DFT results

Q: What does PBE0 give for Ba4Bi2S (#139) (4.5 GPa)?
A: The theoretical minimum vertical band gap is 1.615 eV.

Q: What does MACE-MPA-0 (machine-learned potential) give for CsTiI3 (P63/mmc) (+2% biaxial strain in the (10-10) plane)?
A: The strain energy is 2.462 meV atom⁻¹ and the avg. in-plane stress (+ = tension) is 0.449 GPa.

Task: estimate the MACE-MPA-0 (machine-learned potential) result for ordered Hf1.5Zr0.5SiTe (#156).
Answer: volume per atom 21.6 Å³/atom

Task: estimate the r2SCAN meta-GGA result for Ni3Pt4Cu (P4/mmm) (+3% uniaxial strain along [001]) (remark: doubtful).
Answer: μ_orb of the most magnetic element 0.040 Bohr magnetons, strain energy 5.396 meV atom⁻¹ and uniaxial stress (tension positive) 4.365 GPa

Q: What does WC give for ordered Mg0.5Cd0.5S0.5Te0.5 (#38) (remark: doubtful: it includes the strain energy of another functional's geometry)?
A: The ΔEf is -0.68 eV atom⁻¹.

Q: What does HLE17 give for HgSnBi2 (Fm-3m) (at 3 GPa) (remark: doubtful)?
A: The D(E) averaged from about 0.2 eV below to about 0.2 eV above EF is 0.643 states/eV per atom and the Fermi velocity averaged over the Fermi surface is 8.190 10⁵ m/s.

Q: What does r2SCAN meta-GGA give for LuO6Ti2Y (#164) (same cell size and shape as YLuAl2O6)?
A: The D(E) averaged from about 0.2 eV below to about 0.2 eV above EF is 0.400 states/eV per atom, the spin polarization ratio near the Fermi energy is 50.16 % and the highest spin moment of any atom is 0.166 Bohr magnetons.

Task: estimate the DFT (PBEsol) result for AgF6Zr (#225).
Answer: ΔEf -2.69 eV atom⁻¹

Task: estimate the HSE06 hybrid DFT result for AuCaP (#119).
Answer: volume per atom 21.4 Å³/atom
In experiments on AuCaP (P63/mmc), the volume is 20.47 Å³/atom (diffraction).

Q: What does MACE-MPA-0 (machine-learned potential) give for Nb5Ru (#123) (-1% (001) biaxial strain)?
A: The strain energy is 4.167 meV atom⁻¹ and the avg. in-plane stress (+ = tension) is -3.877 GPa.

Q: What does r²SCAN+rVV10 give for MnRu2Y2 (#71)?
A: The volume per atom is 19.9 Å³/atom.

Q: What does r²SCAN+SOC give for C10H10Br2N2Pd (C2/m) (remark: doubtful)?
A: The average electron effective mass is 1.49 m_0.